## rock-salt GeS
GGA-PBEsol results
atomic volume: 19 Å3/atom
lab value: GeS (Pnma): volume 20.48 Å³/atom (diffraction)

## zirconium titanium nitride (ZrTiN<sub>2</sub>) (P4/mmm, no. 123)
GGA-PBEsol results
atomic volume: 11 Å3/atom

## molybdenum nitride (Mo<sub>4</sub>N<sub>3</sub>) (I4/mmm, no. 139), under 4 GPa
GGA-PBE results
atomic volume: 11 Å3/atom

## Ir2Pd2GeSi (P3m1), +1% biaxial strain in the (10-10) plane
MACE-MPA-0 (machine-learned potential) results
atomic volume: 15 Å3/atom

## Au2ScGaS4 (P-3m1)
r²SCAN+D3(BJ) results
atomic volume: 21 Å3/atom

## molybdenum tungsten silicide (Mo<sub>3</sub>WSi<sub>8</sub>) (Immm, no. 71)
CHGNet 0.3.0 (machine-learned potential) results
atomic volume: 14 Å3/atom

## intermetallic RuPt (P-6m2, no. 187), +1.5% equibiaxial strain in (11-20)
GGA-PBEsol results
atomic volume: 14 Å3/atom

## diamond (C), -1.5% [110] uniaxial strain
SevenNet-0 (machine-learned potential) results
atomic volume: 6 Å3/atom
lab value: unstrained C (Fd-3m): volume 5.67 Å³/atom (293 K, diffraction)

## Ni2SSe (R-3m)
WC results
atomic volume: 14 Å3/atom

## zirconium iron silicide (ZrFe<sub>6</sub>Si<sub>6</sub>) (P6/mmm, no. 191)
GGA-PBE results
remark: doubtful
atomic volume: 12 Å3/atom

## hcp Ag (P6<sub>3</sub>/mmc, no. 194)
GFN1-xTB (tight binding) results
atomic volume: 19 Å3/atom
lab value: volume 17.81 Å³/atom (diffraction)

## Hg<sub>4</sub>S<sub>5</sub>Se<sub>3</sub>Zn<sub>4</sub> (Cm, no. 8), +2% [100] uniaxial strain
MACE-MPA-0 (machine-learned potential) results
atomic volume: 25 Å3/atom

## Ga (Cmce), +2% uniaxial strain along [010]
PET-OMat-S (machine-learned potential) results
atomic volume: 20 Å3/atom
lab value: unstrained Ga (Cmce): volume 19.47 Å³/atom (diffraction)

## intermetallic AgCu<sub>2</sub>Al (R3m, no. 160), under 3 GPa
GGA-PBEsol results
atomic volume: 13 Å3/atom

## As<sub>2</sub>Ga<sub>5</sub>P<sub>2</sub>Sb (I-4m2, no. 119), +3.6% equibiaxial strain in (001)
GGA-PBEsol results
atomic volume: 24 Å3/atom

## B1 PbS
GGA-PBEsol results
atomic volume: 26 Å3/atom
lab value: volume 26.06 Å³/atom (250 K, diffraction)

## lanthanum titanium silicide (LaTiSi<sub>2</sub>) (Pmn2<sub>1</sub>, no. 31), +0.5% equibiaxial strain in (001)
PET-OMAD-S (machine-learned potential) results
atomic volume: 19 Å3/atom

## RhAuGe2 (Pmn21)
PET-OMAD-S (machine-learned potential) results
atomic volume: 16 Å3/atom

## indium aluminum oxide (In<sub>3</sub>AlO<sub>6</sub>) (R3, no. 146), R3-ordered, unlike-pair fraction 50%
GGA-PBEsol results
atomic volume: 12 Å3/atom

## AsFTl<sub>4</sub> (R-3m, no. 166)
GGA-PBEsol results
atomic volume: 25 Å3/atom

## β-HgS (F-43m, no. 216)
PET-OMat-S (machine-learned potential) results
atomic volume: 27 Å3/atom
lab value: volume 25.05 Å³/atom (diffraction)

## rubidium vanadium niobium oxide (Rb<sub>2</sub>VNbO<sub>6</sub>) (Fm-3m, no. 225)
PET-OMAD-S (machine-learned potential) results
atomic volume: 12 Å3/atom

## scandium aluminum nitride (Sc<sub>4</sub>AlN<sub>5</sub>) (I4/mmm, no. 139), under 2.5 GPa
GGA-PBE results
atomic volume: 11 Å3/atom

## B<sub>4</sub>Ge (R-3m, no. 166)
MACE-MPA-0 (machine-learned potential) results
atomic volume: 10 Å3/atom